First-principles data

1. MgCd4S5 in No. 160, -3.6% biaxial strain in the (11-20) plane: PBE0 computed Eg 2.99 eV
2. HgGaSbTe in No. 160: r2SCAN+SOC computed Eg 0.00 eV
3. W2Mo3N5 in No. 187: HSE12s computed Eg 0.00 eV
4. Mg6S5Te in No. 8: GW (G₀W₀@PBE) computed Eg 3.25 eV
5. NiS2 in No. 164, on the lattice of NiSe2: HSE12s computed Eg 0.00 eV; vs measured: unstrained NiS2 (cubic pyrite, Pa-3): band gap = 0.5 eV (optical spectroscopy)
6. ZnZr2N in No. 166: HISS computed Eg 0.00 eV
7. TiAgNiAl in F-43m, on the lattice of TiRhNiAl: r²SCAN computed Eg 0.00 eV
8. Zn3CdAl4As4O4 in No. 1: evGW@r2SCAN computed Eg 1.64 eV
9. Hg4ZnS5 in No. 160: r²SCAN (remark: doubtful: the gap is so narrow that the bands may be crossed or inverted) computed Eg 0.10 eV
10. NaHS in No. 63: mBJ computed Eg 5.19 eV
11. bromellite (BeO), +5.4% shear strain between [0001] and [1-100]: PBEsol+D3(BJ) computed Eg 7.32 eV; vs measured: unstrained BeO (wurtzite, P63mc): band gap = 10.59 eV
12. Cr2Ir in Cmcm, +1.12% shear strain between [100] and [010]: HISS (remark: doubtful: the cell isn't fully relaxed) computed Eg 0.00 eV
13. Au3In in Pmm2: r²SCAN computed Eg 0.00 eV
14. Rb2NaTlI4 in No. 10: HSE computed Eg 4.12 eV
15. PbCd2S3 in No. 44: DD-RSH-CAM computed Eg 2.83 eV
16. SrTiF6 in No. 166, -0.75% biaxial strain in the (0001) plane: SOGGA computed Eg 4.33 eV